Compound  Space group  System  experiment  Theory  Remark  Result
Ta2O5 (tantalum pentoxide)  P6/mmm, No. 191  -  -  DFT-r2SCAN  -  bulk modulus B 153 GPa
HfRbAsS  R3m, No. 160  -  -  DFT-r2SCAN  -  net magnetic moment μ 0.00 μB per atom
CuIr18O40  Pmm2  -  -  DFT-r2SCAN  -  V/N 10.8 Å3/atom
Sn2Ga12In11P23  P3m1, No. 156  -  -  DFT-HSE06  -  V/N 23.4 Å3/atom
Ti3B2N2  R-3m, No. 166  -  -  DFT-r2SCAN  -  formation energy -1.55 eV/atom
Zr2Mo3C5  P63/mmc  -  -  DFT-r2SCAN  -  mass per unit volume 7.88 g cm⁻³; decomposition energy ΔE_d (compound minus competing phases) 55 meV atom⁻¹; E_coh 7.07 eV/atom; DOS(E_F) 0.25 per eV per atom
Cu11ZnGa4  Pm-3m  -  -  DFT-r2SCAN  -  V/N 12.3 Å3/atom
Co5Fe6Si  Imm2, No. 44  -  -  DFT-r2SCAN  -  net magnetic moment μ 2.07 μB per atom
Ta4Ti2CaN10  Cm, No. 8  interstitial He atom (He_i)  -  DFT-r2SCAN  in a cell of 34 atoms  E_b of one added He atom -0.50 eV; ΔV on adding one He atom 0.9 Å^3
LiMgAl3Si9O24  R3  -  -  DFT-HSE06  -  calculated bandgap energy 6.06 eV
TaGaNaN3  P63mc, No. 186  interstitial He atom (He_i)  -  DFT-r2SCAN  -  E_b of one added He atom -1.33 eV; ΔV on adding one He atom 9.2 Å^3; change in total magnetic moment of the cell on adding one He atom 0.00 μB
As2S3 (arsenic trisulfide)  P63cm, No. 185  -  As2S3 (amorphous): shear modulus = 6 GPa, Young's modulus = 15.9 GPa (298 K)  r2SCAN+rVV10  -  shear modulus G 11 GPa; Young's modulus (Y) 26 GPa
Ni3Fe5  P4/mmm, No. 123  -  -  DFT-r2SCAN  -  mass per unit volume 8.33 g cm⁻³; decomposition energy ΔE_d (compound minus competing phases) 74 meV atom⁻¹; E_coh 4.67 eV/atom; DOS(E_F) 0.73 per eV per atom
AlCa3NaAs2Se2(113) slab  P2/m, No. 10  -  -  r2SCAN+rVV10  -  E_surf 0.60 J/m²
ReTa2B2  Pmmn, No. 59  -  -  DFT-PBEsol  -  bulk modulus B 321 GPa
La2PbTeO8  P-1, No. 2  -  -  DFT-HSE06  -  calculated bandgap energy 2.91 eV
MgIn4Sn2Te5I4  P3m1  -  -  r2SCAN+rVV10  -  net magnetic moment μ 0.00 μB per atom
tetragonal Na3SbS4  P-421c  -  volume = 23.39 Å³/atom (diffraction)  r2SCAN+rVV10  -  V/N 22.7 Å3/atom
Ni2ThY2  Pnnm, No. 58  -  -  DFT-r2SCAN  -  shear modulus G 22 GPa; Young's modulus (Y) 59 GPa
PbBaS4(20-3) slab  C2, No. 5  -  -  DFT-r2SCAN  -  E_surf 0.29 J/m²
NiMo3Ge3Si(11-23) slab  R3, No. 146  no spin  -  DFT-r2SCAN  -  E_surf 1.68 J/m²
GdAlO3 (gadolinium aluminate)  Pnma, No. 62  -  GdAlO3 (hexagonal): band gap = 5.7 eV (film, internal photoemission)  DFT-HSE06  -  calculated bandgap energy 5.17 eV
IrNiP6  C2/m, No. 12  -  -  DFT-r2SCAN  -  bulk modulus B 147 GPa
Rb2SiO3 (rubidium metasilicate)  Cmce, No. 64  -  -  DFT-r2SCAN  -  mass per unit volume 3.83 g cm⁻³; decomposition energy ΔE_d (compound minus competing phases) 15 meV atom⁻¹; E_coh 4.91 eV/atom
CsTi28B32O8N8  P-6m2  -  -  r2SCAN+rVV10  -  mass per unit volume 4.40 g cm⁻³; decomposition energy ΔE_d (compound minus competing phases) 28 meV atom⁻¹; E_coh 6.86 eV/atom; DOS(E_F) 0.19 per eV per atom
NbNi2BO6  Pnma, No. 62  -  -  r2SCAN+U  -  formation energy -2.25 eV/atom
Ir2La3  R-3m, No. 166  -  -  DFT-r2SCAN  -  V/N 31.7 Å3/atom
Lu2Ba2Se5  Cmc21, No. 36  -  -  the study of doping limits (r2SCAN, against HSE06's band edges)  -  depth of the n-type pinning level below the bottom of the conduction band -0.88 eV
Y6Lu5PbO18  Pm, No. 6  -  -  DFT-r2SCAN  -  V/N 14.7 Å3/atom
MoZr4C4N  P63/mmc, No. 194  dilute Cu dopant  -  DFT-r2SCAN  -  Cu solution energy E_sol 1.64 eV; ΔH_sol(Cu) at saturation 1.64 eV; volume change per Cu solute atom 10.3 Å^3; ΔH_sol(saturation) − ΔH_sol(elemental reference) 0.00 eV
Mo2Cu3O9  Pnma, No. 62  -  -  DFT-r2SCAN  -  mass per unit volume 4.51 g cm⁻³; decomposition energy ΔE_d (compound minus competing phases) 10 meV atom⁻¹; E_coh 4.98 eV/atom
Ga4SeS3  P63/mmc, No. 194  -  -  r2SCAN+rVV10  -  shear modulus G 21 GPa; Young's modulus (Y) 53 GPa